Calculated properties

crystal & space group & case & measured & method & remark & calculated band gap [eV] \\
\hline
HgPb$_{3}$Se$_{4}$ & R3m, no. 160 & - & - & DFT-PBEsol & - & 0.3 \\
alpha-SnS & - & - & band gap 1.08 eV (orthorhombic, single crystal, 300 K, indirect, optical absorption) & DFT-HSE06 & - & 1.4 \\
CoRu3Si8 & R-3m & - & - & DFT-PBE & - & 0.0 \\
GaCuO$_{2}$ & P3m1, no. 156 & - & GaCuO2 (phase not stated): optical gap 3.6 eV (direct absorption edge, at F and L points) & DFT-PBE & - & 0.0 \\
ordered W$_{0.25}$Mo$_{0.75}$S$_{2}$ & - & sheet & - & DFT-PBE & - & 1.6 \\
FeTeSe & Pmn2$_{1}$, no. 31 & - & - & B3LYP & - & 1.8 \\
tetragonal MoSi$_{2}$ & - & ε$_{biax}$ = +2% in the (110) plane & - & DFT-PBE & - & 0.0 \\
ordered Sn$_{0.5}$Si$_{0.5}$Ge$_{4}$C & Cm, no. 8 & ε$_{biax}$ = +1.6% in the (010) plane & - & GFN1-xTB (tight binding) & - & 0.0 \\
zinc-blende CdTe & F-43m & +1% uniaxial strain along [111] & unstrained CdTe (F-43m): band gap 1.45 eV (298 K) & GW (G0W0@PBE) & - & 1.4 \\
PtGa$_{2}$ & P4/mmm, no. 123 & - & PtGa2 (CaF2 type, Fm-3m): band gap 0 eV (a metal, no gap) & DFT-PBE & - & 0.0 \\
Ti$_{2}$CN & Pmm2, no. 25 & ε$_{biax}$ = +2.4% in the (100) plane & - & WC & - & 0.0 \\
SnRbCsI$_{6}$ & F$\bar{4}$3m, no. 216 & under uniaxial strain of +1.5% in the [111] direction & - & DFT-HSE06 & - & 0.7 \\
diamond (C) & - & (001) biaxial strain, ε$_{∥}$ = +2%, ε$_{⊥}$ = 0 & unstrained C (diamond, Fd-3m): band gap 5.47 eV & DFT (LDA) & - & 3.7 \\
ZrTaSiGe & Pmmm & at 12 GPa & - & revTPSS & - & 0.0 \\
PbZnSe2 & P-6m2 & - & - & DFT-r2SCAN & - & 0.5 \\
beta-V$_{2}$H & C2/m, no. 12 & - & VH0.5 (alloy): band gap 0 eV (a metal, no gap) & vdW-DF-cx & - & 0.0 \\
TaZrSi$_{2}$ & P2$_{1}$/m, no. 11 & - & - & MS2 & - & 0.0 \\
Sn4S3Se & Imm2 & -1% uniaxial strain along [100] & SnS0.75Se0.25 (alloy, orthorhombic, Pnma): smallest direct gap 1.2 eV (film, UV-Vis transmission) & DFT (LDA) & doubtful: the gap is so narrow that the bands may be crossed or inverted & 0.1 \\
MgPbS$_{2}$ & R3m, no. 160 & pressurized to 2 GPa & - & HSE06@PBE & - & 1.6 \\
In2Ga3Al3N8 & Pm & -0.5% biaxial strain in the (001) plane & - & DFT-PBEsol & - & 1.1 \\
Ga$_{2}$InAs$_{3}$ & P3m1, no. 156 & (10$\bar{1}$0) biaxial strain, ε$_{∥}$ = +1.6%, ε$_{⊥}$ = 0 & - & vdW-DF-C09 & doubtful: the gap is so narrow that the bands may be crossed or inverted & 0.0 \\
famatinite Ga$_{0.75}$Al$_{0.25}$As & - & ε$_{biax}$ = +1.5% in the (100) plane & Ga0.75Al0.25As (alloy, F-43m): band gap 1.81 eV (film, 300 K, direct, reflectivity) & HSE06@PBE & - & 1.3 \\
RhAuPb4 & I422 & - & - & DFT-r2SCAN & - & 0.0 \\
ordered Mg$_{0.25}$Cd$_{0.25}$Zn$_{0.5}$Te & P$\bar{4}$m2, no. 115 & - & - & DFT-HSE06 & - & 2.1 \\